DFT results

PBE0 gives a neutral Sr vacancy in SrBiAsO5 [P-1] (32-atom cell) a calculated largest spacing between adjacent energy levels near the Fermi level of 3.332 eV, a calculated HOMO-LUMO energy gap ΔEHL of 1.363 eV, a total spin moment per cell of 2 Bohr magnetons and a largest atomic spin magnetic moment of 0.340 Bohr magnetons.

r2SCAN+rVV10 predicts that Se_O (3-fold site) in fergusonite yttrium niobate (1 of 16 replaced) has a calculated largest spacing between adjacent energy levels near the Fermi level of 2.550 eV and a calculated HOMO-LUMO energy gap ΔEHL of 2.550 eV. In the lab, undoped YNbO4 (monoclinic fergusonite, C2/c) shows a band gap of 4.55 eV (powder, UV-vis diffuse reflectance).

DFT-HSE06 gives huanzalaite (magnesium tungstate) a calculated largest spacing between adjacent energy levels near the Fermi level of 4.870 eV and a calculated HOMO-LUMO energy gap ΔEHL of 4.870 eV. In experiments on it, the band gap is 4.06 eV (wolframite, direct, optical absorption).

DFT-r2SCAN gives As substituting for S in Cu2B2SSe3 [C2] (1 in 4) (remark: doubtful: the moment doesn't fit the electron count, so bands are partly filled on this k-mesh) a calculated largest spacing between adjacent energy levels near the Fermi level of 1.362 eV and a calculated HOMO-LUMO energy gap ΔEHL of 0.000 eV.

DD-r2SCANH predicts that ZnGaNO [#26] has a calculated largest spacing between adjacent energy levels near the Fermi level of 3.030 eV and a calculated HOMO-LUMO energy gap ΔEHL of 3.030 eV.

ωB97X predicts that MgP₂H₁₀O₁₀ [#2] has a calculated largest spacing between adjacent energy levels near the Fermi level of 11.79 eV and a calculated HOMO-LUMO energy gap ΔEHL of 11.79 eV.

HISS predicts that S_O (site 4 of 4) in strontium dialuminate (SrAl₄O₇) [#15] (1 of 14 replaced) has a calculated largest spacing between adjacent energy levels near the Fermi level of 6.010 eV and a calculated HOMO-LUMO energy gap ΔEHL of 6.010 eV. Measurements on SrAl4O7 (C2/c) find an optical gap of 5.11 eV (powder, doped with 15% Dy3+, combustion synthesis, UV absorption).

DFT-r2SCAN predicts that Ir substituting for Co in Ca3ScCoO6 [R-3c] (1 in 4) has a calculated largest spacing between adjacent energy levels near the Fermi level of 2.038 eV and a calculated HOMO-LUMO energy gap ΔEHL of 2.038 eV.

HSE06+D3(BJ) predicts that Gaᵢ⁰ in Ga₈Te₄SeS₃ [#6] (32 atoms/cell) has a calculated largest spacing between adjacent energy levels near the Fermi level of 1.124 eV and a calculated HOMO-LUMO energy gap ΔEHL of 0.000 eV.

TPSSh predicts that Se_Te⁰ (next to 3 Ge) in Sn₂Ge₃Se₂Te₃ [#160] (40 atoms/cell) (remark: doubtful) has a calculated largest spacing between adjacent energy levels near the Fermi level of 0.517 eV and a calculated HOMO-LUMO energy gap ΔEHL of 0.517 eV.

DD-r2SCANH predicts that Te_S (site 2 of 2) in ZrSSe [#31] (x_Te = 12.5%) has a calculated largest spacing between adjacent energy levels near the Fermi level of 1.067 eV and a calculated HOMO-LUMO energy gap ΔEHL of 1.067 eV. Experiment gives undoped ZrSSe (alloy, P-3m1) a band gap of 1.32 eV (optical absorption).

DFT-r2SCAN predicts that Au₃NbTe₄ [#215] has a calculated largest spacing between adjacent energy levels near the Fermi level of 1.194 eV and a calculated HOMO-LUMO energy gap ΔEHL of 1.194 eV.